First-principles data

Heusler AuCuZn2 in Fm-3m by GGA-PBEsol -> formation energy from the elements -0.2 eV per atom
GaSbSeTe2 in #44 by PET-MAD-S 1.6 (machine-learned potential) -> volume per atom 27 Å³/atom
ordered W0.5Mo0.5S2 in #187, (0001) in-plane biaxial strain of -1% by PET-OMat-S+D3(BJ) (machine-learned potential) (remark: without LO-TO splitting) -> highest-frequency Γ mode without LO–TO splitting 463 cm-1
TaNbC2 in R-3m, -1.5% uniaxial strain along [1-100] by PET-OMAD-S (machine-learned potential) -> volume per atom 11 Å³/atom
indium scandium oxide (InScO3) in #12 by HSEsol -> calculated band gap 4.5 eV
PbCdSSe in #186, uniaxial strain ∥ [0001]: -2.25% by GGA-PBE (remark: doubtful) -> mean high-frequency relative permittivity 8.431, long-wavelength refractive index n∞ averaged over polarisation directions 2.904
spherocobaltite (CoCO3), uniaxial strain ∥ [0001]: +1.5% by GGA-PBEsol -> max. atomic spin moment ms 2.500 μB
Al2SbBi in #160 by GGA-PBEsol -> cell parameter a 4.417 Å, lattice constant c 21.65 Å, mass density 5.240 g cm⁻³, average nearest-neighbor distance ⟨dNN⟩ 2.687 Å
Hf3ZrSi4S4 in I4mm, -1.6% biaxial strain in the (100) plane by GGA-PBE -> lattice constant c 15.98 Å, mass density 7.284 g cm⁻³, average nearest-neighbor distance ⟨dNN⟩ 2.561 Å, distance from sulfur to the closest atom in its first coordination shell 2.610 Å, longest S bond length in the first coordination shell 3.163 Å, ε⊥ (normal to the (100) plane) 0.865 %
bcc Rb by r²SCAN -> volume per atom 95 Å³/atom; vs experiment: volume 88.70 Å³/atom (90 K, diffraction)
calcite-type FeBO3 in R-3c by BLYP -> max. atomic spin moment ms 3.847 μB; vs experiment: ordered moment 4.7 μB (for Fe, at 77 K)
intermetallic RuCo11 in #25, (001) in-plane biaxial strain of -3% by GGA-PBE -> volume per atom 11 Å³/atom